Computed values

formula; space group; method; bulk modulus [GPa]; lab value
MgRh6P4; No. 187; r2SCAN; 222; -
Ni7Pt3; Pmm2; r2SCAN; 222; -
Hf3Al; No. 194; r2SCAN; 113; -
Ti4Fe2In5; No. 10; r2SCAN; 93; -
BaNi3Cu2; No. 191; r2SCAN; 104; -
Pd5SbSe; No. 123; r2SCAN; 138; -
TaV3C; No. 62; r2SCAN; 247; -
Y2Ni2Ag3; No. 65; r2SCAN; 88; -
Ti6AlBi2; No. 189; r2SCAN; 105; -
La6Ru2Au; C2/m; r2SCAN; 38; -
C5H11NO5S; No. 2; r²SCAN+rVV10; 16; -
Nb6Ni16Ge7; No. 225; r2SCAN; 218; -
Zr2Zn3Al; No. 25; r2SCAN; 116; -
VAsTe4; No. 12; r²SCAN+rVV10; 31; -
RhPt3Zn4; P4/mmm; r2SCAN; 198; -
SrRh4Sb2; P42/mnm; r2SCAN; 140; -
TaRhIrCu; F-43m; r2SCAN; 266; -
LiMg3(PO4)(P2O7); No. 62; r2SCAN; 93; -
Ca2Ta2VO8; No. 15; r²SCAN+U; 129; -
CsAs3O8; No. 15; r2SCAN; 67; -
CaLaNi6Pd2B2; No. 191; r2SCAN; 150; -
Dy2Te5O13; No. 2; r²SCAN+rVV10; 48; -
Y2O3; P21/m; r2SCAN; 151; Y2O3 (Ia-3): bulk modulus 148.9 GPa (polycrystal, 99.7% dense, ultrasonic)
TlFeC3O4N; No. 198; r2SCAN; 12; -
C10H24N2O2; No. 4; r²SCAN+rVV10; 13; -
CuCrSbO6; No. 102; r²SCAN+U; 216; -
SrRu2GeN; No. 63; r2SCAN; 149; -
Y4Cu2AuZn; No. 166; r2SCAN; 77; -
Sc2CuZn2; No. 12; r2SCAN; 87; -
CaAs2P; No. 2; r2SCAN; 48; -
tetragonal Heusler Rh2FeSb; -; r2SCAN; 197; -
CaPd3Ge; P4mm; r2SCAN; 107; -